Computed values

1. orthorhombic Pb3SSeTe (space group Imm2): PBE volume 30.7 Å³/atom
2. trigonal SnPtSe4 (space group P-3m1): r2SCAN DOS within ~0.2 eV of EF 0.113 states/eV per atom
3. hexagonal ordered Na0.5Li0.5S (space group P63/mmc), +2.25% equibiaxial strain in (0001): LDA CBM effective mass 0.38 m0
4. tetragonal Y2NiSiS6 (space group P4/mmm): PBEsol lowest zone-centre optic mode frequency (negative when imaginary) -159.8 1/cm
5. monoclinic Mn2Rh2SbBi3 (space group Pm): vdW-DF2 magnetization M 0.00 μB per atom
6. cubic NaSbP2 (space group Fd-3m): PBE mass density 1.829 g cm⁻³, average distance from each atom to its closest neighbor 3.046 Å, cell length a 11.45 Å, Na-site bond length averaged over the 20 nearest neighbours 4.831 Å
7. monoclinic PtNi2PdGe2Si2 (space group Pm): PBE (remark: doubtful: it includes the strain energy of another functional's geometry) formation enthalpy -0.43 eV atom⁻¹
8. trigonal Ga3PAsSb (space group P3m1): r2SCAN bulk modulus B0 67 GPa
9. CdBr2, two-dimensional crystal: PBEsol ionisation energy 7.19 eV
10. rock-salt ScN (space group Fm-3m): PBEsol bulk modulus B0 215 GPa; vs measured: bulk modulus = 221 GPa (powder, synchrotron XRD in a diamond anvil cell to 53.9 GPa)
11. hexagonal ScGaO3 (space group P63/mmc): PBEsol relative energy vs. the C2/m polymorph -66.04 meV per atom
12. ZB InAs, shear strain of +4.5% between the [001] and [110] directions: GFN1-xTB (tight binding) E_strained − E_unstrained 3.307 meV per atom, τ_shear 0.852 GPa